First-principles data

Calculations on CoNa2H5 (P4/mmm) with GGA-PBE yield a magnetic moment of 0.00 μB per atom.

Calculations on silicon mononitride (Cmc21) with GGA-PBE yield a density of 2.71 g/cm³, an energy above competing phases of 118 meV/atom and a cohesive energy of 5.73 eV/atom. When SiN (phase not stated) is measured, the density is 3.17 g/cm³ (silicocyanogen, (Si2N2)x).

With r²SCAN, we obtain for CaLaH5 (R3m) an electronic permittivity by r2SCAN of 5.41.

Calculations on PrSiB3 (I-4m2) with GGA-PBE yield a density of 5.04 g/cm³, an energy above competing phases of 27 meV/atom and a states at Fermi level of 0.22 per eV per atom.

Calculations on CrB-type niobium monoboride (Cmcm) with GGA-PBE yield a formation energy of -0.80 eV per atom.

Calculations on Au2ICl3 (Cc) with r²SCAN yield a density of 5.29 g/cm³ and a cohesive energy of 2.32 eV/atom.

With r²SCAN, we obtain for Zn2LiCsSe3 (P2221) a volume of 25.1 Å³ per atom.

With the learned potential PET-OMATPES, at its own relaxed structure and not DFT's, we obtain for Pb2NiLu (Cmcm) a volume in a learned potential, at its own relaxed structure of 22.52 Å³ per atom, a formation energy in a learned potential, at its own relaxed structures of -0.215 eV per atom and an energy above rivals in a learned potential, at its own relaxed structures of 128 meV per atom.

Calculations on SrGaO4B (P-6) with r²SCAN yield a volume of 11.8 Å³ per atom. As measured, SrGaO4B (Pccn) has a volume of 14.18 Å³/atom (diffraction).

With r2SCAN+U, we obtain for CoPd2Cl6 (P-31m) a formation energy of -0.74 eV per atom.

With HSE, we obtain for cubic spinel germanium nitride a band gap by HSE06 of 3.44 eV.

With GGA-PBE, we obtain for CrMnGaC (R3m) a calculated band gap of 0.00 eV.

With r²SCAN, we obtain for NpMgCsS3 (Cmcm) a magnetic moment of 0.67 μB per atom.

Calculations on BaNbO5H3 (P1) with r2SCAN+rVV10 yield a calculated least direct gap of 4.00 eV.

With r2SCAN+rVV10, we obtain for roquesite (copper indium sulfide) a shear modulus of 26 GPa and a Young's modulus of 71 GPa.

Calculations on copper pyroarsenate (C2/m) with constrained RPA (on PBEsol's bands without spin) yield a repulsion U in the frontier d bands by constrained RPA of 4.6 eV, a Hund's coupling J in the frontier d bands by constrained RPA of 0.48 eV, a ratio U/W of the frontier d bands by constrained RPA of 1.95 and a ratio of the cost of moving an electron between two ions to its orbitals' spread by hopping of 3.24.

Calculations on Mo2NH (P63/mmc) (no spin) with r²SCAN yield a shear modulus of 200 GPa and a Young's modulus of 499 GPa.

With GGA-PBE, we obtain for CrSiB (Cmcm) a magnetic moment of 0.00 μB per atom.

Calculations on Ni3VMg2Sb3 (Imm2) with HSE yield a calculated band gap of 0.47 eV.

With HSEsol, we obtain for CuSiB6 (Aea2) a volume of 8.7 Å³ per atom.

Calculations on AlHo7Ba12O24 (P-1) with HSE (remark: 4f levels left out) yield a calculated band gap of 4.84 eV.

Calculations on RuV3Hf2 (P63/mmc) with r²SCAN yield a shear modulus of 65.8 GPa and a Young's modulus of 176 GPa.

With GGA-PBE, we obtain for Pt2Al5O10H3 (R-3m) a volume of 9.0 Å³ per atom.

Calculations on orpiment (arsenic trisulfide) (P21/c) with an optimally tuned hybrid (PBE-based) yield a tuned share of exact exchange at short range of 23.6 % and a spread of the Wannier function that it's tuned on of 2.30 Å².

Calculations on magnesium nitride (P63/mmc) with r²SCAN yield a formation energy of -0.85 eV per atom. Measurements on Mg3N2 (Ia-3) find a formation enthalpy of -0.955 eV/atom (298 K).

Calculations on Y4Cu3Al5 (P2/m) with r²SCAN yield a formation energy of -0.46 eV per atom.

Calculations on NaUO5B (P63/mmc) with r²SCAN yield a density of 6.04 g/cm³, an energy above competing phases of 72 meV/atom and a cohesive energy of 6.20 eV/atom. Experimentally, NaUO5B (orthorhombic, Pbcm) has a density of 5.5 g/cm³ (X-ray).

Calculations on CuPd2Cl6 (P-1) with r2SCAN+rVV10 yield a volume of 22.9 Å³ per atom.

Calculations on wurtzite LiBr (P63mc) with r²SCAN yield a calculated band gap of 5.64 eV. In experiments on LiBr (Fm-3m), the band gap is 7.6 eV.

With r²SCAN, we obtain for TaNiSr2O6 (C2/m) a magnetic moment of 0.00 μB per atom.

Calculations on PbCO3 (Cc) with r²SCAN yield a calculated band gap of 4.29 eV. Measurements on PbCO3 (Pnma) find a band gap of 4.4 eV.

With HSE, we obtain for ScLiTe2 (R-3m) a calculated least direct gap of 2.07 eV.